Simulation summary

rock-salt BaSe was studied in PBE, where its static dielectric constant ε0 equals 14.2. As measured, it has a static permittivity of 10.7.
tetragonal BiOBr (P4/nmm) (+0.8% (001) biaxial strain) was studied in PBE+D3(BJ), where its static dielectric constant ε0 equals 47.2.
AlSb was studied in r2SCAN, where its static dielectric constant ε0 equals 11.5. In experiments on it, the static permittivity is 11.21 (cubic).
Mg₂ZnSTe₂ (P3m1) was studied in PBE (remark: doubtful), where its static dielectric constant ε0 equals 11.6.
YAlO₃ (R3̄c) (-0.5% (0001) biaxial strain) was studied in PBEsol, where its static dielectric constant ε0 equals 62.1. In the lab, unstrained YAlO3 (Pnma) shows a static permittivity of 16 (298 K).
Nowotny–Juza LiZnP (ε_biax = +2% in the (001) plane, all other strains zero) was studied in PBE (remark: doubtful), where its static dielectric constant ε0 equals 17.6. Measurements on unstrained LiZnP (zincblende, F-43m) find a static permittivity of 9.6.
Zn₂SSe (P4̄m2) (+1% (001) biaxial strain) was studied in PBE, where its static dielectric constant ε0 equals 10.2.
smithsonite (ZnCO3) (R-3c) was studied in PBE, where its static dielectric constant ε0 equals 10.8. As measured, it has a static permittivity of 9.5 (smithsonite).